First-principles data

Compound & Space group & Case & Method & Remark & Result & measured \\
\hline
monoclinic ZrPd₃Ge₄ & Pm, No. 6 & - & optPBE-vdW & - & density of states N(E) averaged over approximately EF ± 0.2 eV 0.556 states/eV per atom & - \\
orthorhombic SrCaMg₂Ag₄ & Pmm2, No. 25 & +2.4% biaxial strain in (010), no Poisson relaxation & AM05 & - & density of states N(E) averaged over approximately EF ± 0.2 eV 0.468 states/eV per atom & - \\
tetragonal FeBr₄ & I4̄2m, No. 121 & - & LDA & - & density of states N(E) averaged over approximately EF ± 0.2 eV 0.751 states/eV per atom; degree of spin polarisation around EF 96.73 %; highest spin moment of any atom 3.012 μB & - \\
orthorhombic HfCuGa₂ & Cmcm, No. 63 & - & LDA & - & density of states N(E) averaged over approximately EF ± 0.2 eV 0.480 states/eV per atom & - \\
tetragonal ZrNi₂Si₂ & I4/mmm, No. 139 & - & PBEsol & - & density of states N(E) averaged over approximately EF ± 0.2 eV 0.592 states/eV per atom & - \\
L10 iron platinum & P4/mmm, No. 123 & +4.5% [110]/[001] shear strain & PBEsol & - & density of states N(E) averaged over approximately EF ± 0.2 eV 0.642 states/eV per atom; mean Fermi speed 5.052 10⁵ m/s; degree of spin polarisation around EF -35.66 %; highest spin moment of any atom 2.819 μB; E_strained − E_unstrained 10.88 meV/atom; shear stress 5.825 GPa & FePt (P4/mmm): ordered moment 2.8 μB (for Fe, by neutron diffraction, on a bulk sample) \\
rhombohedral Sc₄LiCu₂Zn & R3̄m, No. 166 & - & r2SCAN+SOC & - & density of states N(E) averaged over approximately EF ± 0.2 eV 0.799 states/eV per atom & - \\
monoclinic PtPdNi₂SiGe₃ & Pm, No. 6 & uniaxially strained by -2.4% along [001] & r²SCAN & - & density of states N(E) averaged over approximately EF ± 0.2 eV 0.291 states/eV per atom; E_strained − E_unstrained 4.024 meV/atom; stress along the uniaxial loading direction (positive for tension) -3.627 GPa & - \\
Pt2Cu3 & R-3m & on the lattice of Co2Cu3 & mBEEF & - & density of states N(E) averaged over approximately EF ± 0.2 eV 0.339 states/eV per atom & - \\
orthorhombic Ti₃TeSe & Cmcm, No. 63 & with the lattice vectors of V₃TeSe & LDA & doubtful & density of states N(E) averaged over approximately EF ± 0.2 eV 0.610 states/eV per atom & - \\
tetragonal NiCo₂Ir₂ZnGa₂ & P4mm, No. 99 & - & HISS & - & density of states N(E) averaged over approximately EF ± 0.2 eV 0.178 states/eV per atom; degree of spin polarisation around EF 16.90 %; highest spin moment of any atom 1.785 μB & - \\
GdCr2Ge2 & I4/mmm & on the lattice of NpCr2Ge2 & r²SCAN & - & density of states N(E) averaged over approximately EF ± 0.2 eV 0.384 states/eV per atom; degree of spin polarisation around EF -17.36 %; highest spin moment of any atom 6.834 μB & - \\